{"compound": "monoclinic Pb4SSe2Te", "space_group": "P2/m, No. 10", "method": "DFT-r2SCAN", "theoretical band gap [eV]": 0.48}
{"compound": "In2GaAsBi2", "space_group": "Imm2", "method": "DFT-r2SCAN", "remark": "without LO-TO splitting", "highest zone-center phonon frequency [cm-1]": 209}
{"compound": "cubic IrPd7", "space_group": "Fm-3m, No. 225", "method": "DFT-r2SCAN", "density [g/cm³]": 13.17, "mean distance to the nearest neighbour [Å]": 2.754, "lattice constant a [Å]": 7.790, "mean distance from the Ir site to its 12 nearest neighbours [Å]": 2.754}
{"compound": "10H-silicon carbide", "space_group": "P3m1, No. 156", "system": "at 16 GPa", "method": "DFT-r2SCAN", "change in volume [%]": -6.043}
{"compound": "hexagonal lithium peroxide", "space_group": "P-6m2, No. 187", "method": "DFT-PBEsol", "volume [Å³/atom]": 8.2, "expt.": "LiO (P63/mmc): volume = 8.37 Å³/atom (diffraction)"}
{"compound": "In2Te", "space_group": "Cmcm", "system": "+2% biaxial strain in the (100) plane, other dimensions held", "method": "DFT-PBEsol", "density of states within about 0.2 eV of the Fermi level [states/eV per atom]": 0.415, "energy relative to the unstrained cell [meV/atom]": 5.033, "mean in-plane stress, positive in tension [GPa]": 1.317}
{"compound": "rhombohedral cadmium oxide", "space_group": "R3m, No. 160", "method": "DFT-r2SCAN", "density [g/cm³]": 6.546, "mean distance to the nearest neighbour [Å]": 2.192, "lattice constant a [Å]": 3.628, "lattice constant c [Å]": 42.86, "mean distance from the Cd site to its 4 nearest neighbours [Å]": 2.197, "expt.": "CdO (Fm-3m): density = 8.15 g/cm³ (293 K, crystalline)"}
{"compound": "orthorhombic Ni2Sc3Hf", "space_group": "Fmm2, No. 42", "method": "DFT-HSE06", "density of states within about 0.2 eV of the Fermi level [states/eV per atom]": 1.028}
{"compound": "Mg3Zn3GeO8", "space_group": "C2/m", "method": "r2SCAN+D3(BJ)-ATM", "highest zone-centre vibration of the computed cell [cm⁻¹]": 621.7, "energy of mixing from Mg6GeO8 and Zn6GeO8 in the Fm-3m structure [meV/atom]": -1.859}
{"compound": "orthorhombic Ca3GeF2", "space_group": "Cmcm, No. 63", "method": "PBE0", "lowest optical phonon at the zone centre (negative if imaginary) [cm⁻¹]": 62.67}
{"compound": "tetragonal TiHfCN", "space_group": "I4_1md, No. 109", "system": "on the lattice of HfZrCN", "method": "DFT-PBEsol", "resistivity from phonons at 300 K (in the basal plane) [μΩ cm]": 32.69, "resistivity from phonons at 300 K (along c) [μΩ cm]": 52.34, "electron-phonon coupling constant λ": 0.674, "electrons' mean free path at 300 K [nm]": 3.395}
{"compound": "tetragonal Al7P2As2Sb3", "space_group": "I-4m2, No. 119", "method": "DFT-PBEsol", "remark": "doubtful", "mean electronic relative permittivity": 10.49, "mean lattice thermal conductivity at 300 K [W/(m K)]": 22.12, "lattice thermal conductivity across the c axis at 300 K [W/(m K)]": 27.19, "mean lattice thermal conductivity at 300 K with a single isotope of each element [W/(m K)]": 22.36, "long-wavelength refractive index (mean over directions)": 3.240}